Calculated properties

LDA run on CdTe (cadmium telluride) [#62], (001) face, 7.7 Å thick film (remark: doubtful: the cells may differ in a second way, such as a distortion that only some of them made, so their differences needn't come from the stated change) finished: E_vac − E_CBM = 4.28 eV; vs observed: CdTe (F-43m): electron affinity 4.28 eV
HSE12 run on CuAlSe2 (copper aluminum selenide) [#84], (101) face, 4.2 Å thick film finished: E_vac − E_CBM = 3.17 eV
GGA-PBEsol run on HgSnSe (mercury tin selenide) [#156], (11-20) face, 10.3 Å thick film finished: E_vac − E_CBM = 4.06 eV
HSE06 run on RaCd2As2 [P-3m1], (11-20) surface, 9.1 Å film finished: E_vac − E_CBM = 3.10 eV
GGA-PBEsol run on PdNiF6 (palladium nickel fluoride) [#148], (11-20) face, 7.4 Å thick film finished: E_vac − E_CBM = 7.50 eV
HSE06 run on RbKS (rubidium potassium sulfide) [#62], (100) face, 12.2 Å thick film finished: E_vac − E_CBM = 0.73 eV
HSE06 run on CoGeO3(001) [#15], 4.9 Å thick film finished: E_vac − E_CBM = 3.52 eV
r²SCAN run on ZrO2 (zirconium oxide), (110) slab, ~7 Å thick, outermost O replaced by Se finished: E_vac − E_CBM = 4.68 eV
LDA run on SnPt3S2Se6, sheet (remark: doubtful) finished: E_vac − E_CBM = 4.90 eV
HSE06 run on InAl4Sb5 (indium aluminum antimonide) [#82], (100) face, 14.8 Å thick film finished: E_vac − E_CBM = 4.25 eV
LDA run on BaAlSnH [P3m1], (11-20) surface, 11.4 Å film finished: E_vac − E_CBM = 3.68 eV
r2SCAN+D3(BJ) run on AgCuIn2Se4 (silver copper indium selenide) [#121], (100) face, 5.9 Å thick film finished: E_vac − E_CBM = 4.84 eV
GAM run on GaTe [R-3m], sheet, 2 layers finished: E_vac − E_CBM = 3.78 eV
GGA-PBEsol run on ThCl4 (thorium chloride) [#88], (100) face, 6.4 Å thick film (remark: doubtful: the cells may differ in a second way, such as a distortion that only some of them made, so their differences needn't come from the stated change) finished: E_vac − E_CBM = 3.94 eV
GGA-PBEsol run on TlNa2PO4(100) [#121], 11.2 Å thick film finished: E_vac − E_CBM = 3.19 eV
LDA run on SnPtSe4 [C2/m], sheet, 3 layers finished: E_vac − E_CBM = 5.19 eV